Computed values

Formula  Symmetry  System  expt.  Method  Remark  Result
Ti5C4O  Immm  (010) surface, 8.5 Å film  -  DFT-HSE06  -  work function 3.4 eV
Ca2LaNbO6  Pc  P substituting for O (site 6 of 6), 1 in 24  -  DFT-PBEsol  -  net spin magnetic moment per cell 1 μ_B; largest on-site spin moment 0.410 μ_B
(112̄0) Ti₄C₂PSe surface  No. 187  6.4 Å thick film  -  SOGGA  doubtful: it includes the strain energy of another functional's geometry  E_surf 2.5 J/m2
Sc-Rh-Co-In compound ScRhCoIn  No. 216  -  -  DFT-r2SCAN  -  D(E) averaged from about 0.4 eV below to about 0.4 eV above EF 0.396 states/eV per atom
Rh-Cu-Al compound Rh₄CuAl₅  No. 123  (110)-oriented surface, 8.4 Å thick film  -  HISS  doubtful: it includes the strain energy of another functional's geometry  E_surf 2.0 J/m2
indium chromium oxide InCrO₂  No. 166  -  -  DFT-r2SCAN  -  largest on-site spin moment 2.602 μ_B; spin polarisation in the vicinity of the Fermi level -8.50 %
(110) B₂NP surface  No. 26  12.5 Å thick film  -  DFT-HSE06  -  ⟨dNN⟩ 1.642 angstrom; film thickness measured between the outermost atomic centers 11.34 angstrom; minimum nearest-neighbour distance 1.411 angstrom
IrPTe  No. 29  -  -  PET-OMAD-S (machine-learned potential)  -  Hill shear modulus 97.50 GPa; E_Hill 242.4 GPa; Poisson's ratio from the Hill-averaged bulk and shear moduli 0.243; longitudinal sound velocity vl (polycrystalline) 5.219 km/s; aggregate shear-wave velocity VS 3.040 km/s; Debye temperature from elastic wave velocities 380.3 K
niobium molybdenum cobalt silicide Nb₃MoCo₄Si₄  No. 6  -  -  DFT-HSE06  -  average volume per atom 13 A^3/atom
(001) FeSbTe surface  No. 14  5.9 Å thick film  -  PBEsol+SOC  -  E_surf 0.7 J/m2
nickel zinc mercury germanide Ni₈Zn₃Hg₃Ge₂  No. 38  -  -  DFT-PBEsol  -  average volume per atom 13 A^3/atom
Ag2TeI6  -  Sb substituting for Te in a sheet, 1 in 4  -  DFT-HSE06  -  work function 6.3 eV
Ge₂Sb₂SeTe₄  No. 8  -  -  DFT-r2SCAN  -  calculated E_LUMO − E_HOMO 0.000 eV
Ni-Cu compound NiCu₅  No. 38  (010)-oriented surface, 5.0 Å thick film  -  EAM (force field)  -  E_surf 2.3 J/m2
Hf2AlC MAX phase  P63/mmc  (10-10) surface, 11.2 Å film  -  r2SCAN+D3(BJ)  -  calculated bandgap energy 0.0 eV
La-Pt-Pd compound La₂PtPd₅  No. 55  neutral La_Pd center (site 1 of 3), 32 atoms per supercell  -  DFT-r2SCAN  -  average outward displacement of the defect's nearest neighbors 0.116 angstrom; largest displacement of a host atom 0.297 angstrom
Ir3Rh  I4/mmm  (100) surface, 9.5 Å film  -  r2SCAN+rVV10  -  D(E) averaged from about 0.2 eV below to about 0.2 eV above EF 1.076 states/eV per atom
Sc-Co-In compound ScCo₂In  No. 123  neutral Sc_In center, 32 atoms per supercell  -  HISS  -  D(E) averaged from about 0.4 eV below to about 0.4 eV above EF 0.212 states/eV per atom
Zn₄STe₃  No. 121  Cl_S center, site fraction 1/4  -  DFT-HSE06  -  calculated widest DOS gap near the Fermi level EF 2.076 eV; calculated E_LUMO − E_HOMO 0.000 eV
Sc₃YC₂S₂  No. 156  neutral V_C center (next to 3 Sc and 3 Y), relative to the pure elements, supercell of 32 atoms  -  PET-OMAD-S (machine-learned potential)  -  formation enthalpy 1.2 eV
magnesium cadmium zinc selenide MgCdZnSe₃  No. 156  (112̄0)-oriented surface, 10.4 Å thick film  -  HISS  -  calculated bandgap energy 3.1 eV
hafnium rhodium arsenide HfRhAs  -  slab model of the (101̄0) surface, thickness: approx. 11 Å, indexing: ordered cell, substitution: Cr for outermost Hf  -  DFT-HSE06  -  net magnetic moment μ 0.4 μB/atom
Ta-Cu compound TaCu₃  No. 123  -  -  rMS-RPBEl  -  D(E) averaged from about 0.4 eV below to about 0.4 eV above EF 0.591 states/eV per atom
Zr2TiSe6  -  sheet  -  DFT-r2SCAN  -  EA 5.3 eV
In-Sn compound In₄Sn₅  No. 12  (010)-oriented surface, 7.2 Å thick film  -  DFT-r2SCAN  doubtful  D(E) averaged from about 0.2 eV below to about 0.2 eV above EF 0.305 states/eV per atom
Nb2O5  C2/m  -  Nb2O5 (P2/m): Poisson's ratio = 0.32 (polycrystal, 295 K, sonic resonance)  DFT-PBEsol  -  Poisson's ratio from the Hill-averaged bulk and shear moduli 0.334; longitudinal sound velocity vl (polycrystalline) 5.082 km/s; aggregate shear-wave velocity VS 2.539 km/s; Debye temperature from elastic wave velocities 326.5 K
Sb6STe8  Cm  neutral Te-on-Sb antisite (site 2 of 4), 30-atom cell, from the pure elements  -  PET-OMAD-S+D3(BJ) (machine-learned potential)  -  formation enthalpy 0.5 eV
scandium silver selenide ScAgSe₂  No. 164  -  -  DFT-HSE06  -  calculated bandgap energy 1.5 eV
calcium copper oxide Ca₂Cu₃O₅  No. 65  (100)-oriented surface, 3.8 Å thick film  -  HISS  doubtful: it includes the strain energy of another functional's geometry  E_surf 1.2 J/m2
CdAlCl4  P-1  sheet, 2 layers  -  r2SCAN+rVV10  -  ionization potential (IP) 6.7 eV
AlSr₂BaO₄F  No. 140  Zn_Al center, site fraction 1/4  -  DFT-r2SCAN  -  unit cell dimension a 6.890 angstrom; c 11.33 angstrom; mean dopant-site bond length (CN = 4) 1.912 angstrom; relative change in volume per atom 0.831 %
Sc-Ir-Rh compound Sc₄Ir₂Rh  No. 166  (0001)-oriented surface, 14.6 Å thick film  -  DFT-PBEsol  -  E_surf 1.2 J/m2